Calculated properties

crystal & symmetry & case & method & volume [Å³ per atom] & observed \\
\hline
monoclinic CaHf$_2$O$_7$Zr & C2 & biaxially strained by -1% in the (001) plane & PET-MAD-S 1.6 (machine-learned potential) & 15.2 & - \\
rhombohedral BiBr$_6$CsLi$_2$ & R-3 & - & SevenNet-0 (machine-learned potential) & 38.5 & - \\
cubic Ca$_4$Pd & Pm-3m & - & r²SCAN & 36.8 & - \\
tetragonal beryllium dihydride & I-42d & uniaxial strain ∥ [100]: -3.6% & PET-OMAD-S+D3(BJ) (machine-learned potential) & 6.9 & unstrained BeH2 (Ibam): volume 8.09 Å³/atom (diffraction) \\